formula & space group & system & functional & remark & result & measured \\
\hline
Au$_{2}$ScCdSi$_{2}$ & P$\bar{6}$m2 & - & GGA-PBEsol & - & C$_{33}$ 144.2 GPa; C$_{44}$ 50.80 GPa; Voigt-Reuss-Hill Poisson ratio ν$_{VRH}$ 0.305; aggregate compressional wave velocity V$_{P}$ 4.415 km s⁻¹; transverse sound velocity v$_{t}$ of the polycrystalline aggregate 2.337 km s⁻¹; θ$_{D}$^el 299.1 K & - \\
ZnAgPdBa & R3m & - & r2SCAN-L & - & formation energy per atom -0.42 eV/atom & - \\
In$_{2}$ZnSe$_{4}$ & I$\bar{4}$ & - & GGA-PBEsol & - & V/N 26.5 Å3/atom & volume 26.60 Å³/atom (diffraction) \\
GaNa$_{3}$P$_{2}$O$_{8}$ & C2/m & - & GGA-PBEsol & - & formation energy per atom -2.24 eV/atom & - \\
Al$_{3}$PdHf$_{2}$ & R$\bar{3}$m & - & GGA-PBEsol & - & V/N 16.7 Å3/atom & - \\
ScBiO3 & Cc & +3% biaxial strain in the (001) plane, other dimensions held & PET-OMAD-S (machine-learned potential) & - & lowest optical phonon frequency at Γ (imaginary shown as negative) 25.93 cm^-1 & - \\
Cu$_{3}$NiSc$_{4}$ & P4/mmm & - & TM & - & DOS within ~0.2 eV of E$_{F}$ 0.729 states/eV per atom & - \\
Mo$_{3}$CrTi$_{2}$ & R$\bar{3}$m & - & HSEsol & - & V/N 15.3 Å3/atom & - \\
1T-HfSe$_{2}$ & - & uniaxially strained by +0.8% along [1$\bar{1}$00] & HSE06+D3 & - & lowest optical phonon frequency at Γ (imaginary shown as negative) 104.7 cm^-1 & - \\
CaCuSi3 & I4mm & - & GGA-PBEsol & - & compression modulus 92 GPa & - \\
BiAu$_{4}$In$_{4}$Sb$_{3}$ & P$\bar{4}$3m & - & DFT-LDA & - & V/N 24.7 Å3/atom & - \\
PbCdAs$_{2}$ & P$\bar{4}$m2 & - & GGA-PBEsol & - & compression modulus 50 GPa & - \\
LiNbO3-type FeTiO$_{3}$ & - & - & rVV10 & doubtful: it includes the strain energy of another functional's geometry & formation energy per atom -2.38 eV/atom & FeTiO3 (ilmenite, R-3): formation enthalpy -1231.9 kJ/mol (298.15 K) \\
HgBe$_{2}$SSe$_{2}$ & Cmc2$_{1}$ & - & r2SCAN+rVV10 & doubtful: it includes the strain energy of another functional's geometry & formation energy per atom -0.75 eV/atom & - \\
CuFeS & P4/nmm & - & GGA-PBEsol & doubtful & unit-cell parameter a 2.697 Å; c-axis lattice parameter 10.39 Å; average S-site bond length (4 nearest neighbors) 2.202 Å & - \\
CuCaAs & P6$_{3}$/mmc & - & GGA-PBEsol & without LO-TO splitting & highest phonon wavenumber at q = 0 (without LO–TO splitting) 244 cm^-1 & - \\